Calculated properties

## trigonal CSi$_{3}$ (No. 156), Al dopant on a C site (site 1 of 2), 1 out of 8
r2SCAN results
lattice constant a: 3.489 Å
lattice constant c: 11.79 Å
mean distance from the doped site to its 4 nearest neighbours: 2.310 Å
change in volume per atom: 5.617 %

## hP12-tungsten diboride, O dopant on a B site (site 3 of 3), 1 out of 32
r2SCAN results
substitution energy: 4.21 eV

## Ni3Si (Pm-3m), neutral Si-on-Ni antisite, 32-atom cell, Si-rich
MACE-MPA-0 (machine-learned potential) results
formation energy: -0.68 eV

## tetragonal zirconium titanate (No. 119), neutral Ti antisite on the Zr site, +1.6% biaxial strain in the (001) plane, 30-atom supercell
PBE results
mean outward shift of the defect site's first shell of neighbours: -0.107 Å
largest shift of a host atom: 0.127 Å

## orthorhombic IrNi$_{2}$Au(110) surface (No. 47), 8.7 Å slab
PBE results
density of states within about 0.2 eV of the Fermi level: 1.446 states/eV per atom
spin polarisation near the Fermi level: -28.49 %
largest spin moment on one atom: 0.618 μB

## tetragonal SiGe$_{5}$(100) surface (No. 119), H-capped slab of thickness 6.0 Å
LDA results
ionization potential: 4.30 eV

## Ta2Nb3N5 (P-6m2), neutral Ta vacancy, 40-atom cell
PBEsol results
mean outward shift of the defect site's first shell of neighbours: 0.075 Å
largest shift of a host atom: 0.153 Å

## cubic TaNb$_{3}$ (No. 225)
PBE results
volume: 18.1 Å³/atom

## trigonal ZrTa$_{2}$C$_{3}$ (No. 164)
PBE results
density of states within about 0.2 eV of the Fermi level: 0.299 states/eV per atom

## hexagonal TaNbS$_{4}$ (No. 194), neutral S-site vacancy (next to 3 Ta), 36-atom simulation cell
PBE+D3(BJ) results
density of states within about 0.4 eV of the Fermi level: 0.503 states/eV per atom

## BaPbN2C2S2Cl2 (Pm)
LDA results
electron effective mass: 0.80 m_e

## calcite-type iron borate, Mg dopant on a Fe site, 1 out of 8
LDA results
calculated widest gap near the Fermi level: 0.525 eV
calculated gap between filled and empty levels: 0.000 eV

## rhombohedral vanadium(III) chloride (No. 148)
PBE+D3(BJ) results
volume: 21.9 Å³/atom
measured: volume 22.62 Å³/atom (diffraction)

## hexagonal HfFeGe(10$\bar{1}$0) surface (No. 189), 5.6 Å slab
PBEsol results
surface energy: 2.59 J/m2

## rhombohedral MnGeCl$_{6}$ (No. 146), ultrathin sheet, number of layers: 2
LDA results
electron affinity: 5.59 eV

## trigonal Pt$_{2}$Al$_{3}$ (No. 164), neutral O interstitial, supercell of 30 atoms, under platinum-rich conditions
SevenNet-0 (machine-learned potential) results
formation energy: -0.97 eV

## monoclinic aluminum tantalate(001) surface (No. 13), 7.3 Å slab
HSE06@PBE results
calculated band gap: 4.86 eV

## trigonal TaTi$_{3}$Se$_{8}$ (No. 164), neutral Se-site vacancy (site 2 of 4), 36-atom simulation cell
optB88-vdW results
density of states within about 0.4 eV of the Fermi level: 0.460 states/eV per atom

## L10 NiFe(110) surface, 7.0 Å slab
PBEsol results
mean distance to the nearest neighbour: 2.432 Å
distance between the film's outermost nuclei: 5.214 Å
shortest distance between two atoms: 2.424 Å

## trigonal Co$_{2}$NiCu$_{3}$ (No. 164), Pd dopant on a Co site, doped with 25% palladium
LDA results
density of states within about 0.4 eV of the Fermi level: 0.869 states/eV per atom
spin polarisation near the Fermi level: -53.58 %
net spin moment of the cell: 6.133 μB
largest spin moment on one atom: 1.659 μB

## cubic ThPt$_{2}$ (No. 227), neutral Pt-site vacancy, supercell of 24 atoms, under platinum-rich conditions
PET-MAD-S 1.6 (machine-learned potential) results
formation energy: 2.36 eV

## KLaMoO4 (potassium lanthanum molybdenum oxide) (P4/nmm)
HSE06 results
largest spin moment on one atom: 0.600 μB

## A15 niobium-germanium, Ga dopant on a Ge site, doped with 12.5% gallium
optB88-vdW results
density of states within about 0.4 eV of the Fermi level: 1.118 states/eV per atom

## Al4As3P (P-43m)
PBEsol results
volume: 22.3 Å³/atom

## orthorhombic WCuAl$_{4}$(110) surface (No. 67), 4.5 Å slab
r²SCAN+SOC results
remark: doubtful: it includes the strain energy of another functional's geometry
surface energy: 1.48 J/m2

## Hf2ZrSnO8 (Fmm2), neutral O vacancy (3-fold site), 24-atom cell
r2SCAN results
remark: doubtful: a label or description may not fit the structure that was computed
mean outward shift of the defect site's first shell of neighbours: 0.122 Å
largest shift of a host atom: 0.995 Å

## orthorhombic PtSn$_{4}$(001) surface (No. 68), 9.8 Å slab
r2SCAN results
density of states within about 0.2 eV of the Fermi level: 0.530 states/eV per atom

## rhombohedral zinc tin arsenide (No. 160), Te dopant on an As site (next to 1 Sn and 3 Zn), 1 out of 14
r2SCAN results
substitution energy: 0.09 eV

## tetragonal SnGeO$_{4}$(110) surface (No. 109), 6.9 Å slab
PBE results
ionization potential: 8.06 eV

## monoclinic CoNiGeSi(001) surface (No. 4), 9.2 Å slab
LDA results
work function: 4.62 eV

## Sc4Y2O9 (R3), neutral Y vacancy (7-fold site), 60-atom cell, from the pure elements
PBEsol results
formation energy: 12.65 eV

## fcc copper, neutral N interstitial, 27-atom simulation cell
PBE+D3 results
density of states within about 0.4 eV of the Fermi level: 0.310 states/eV per atom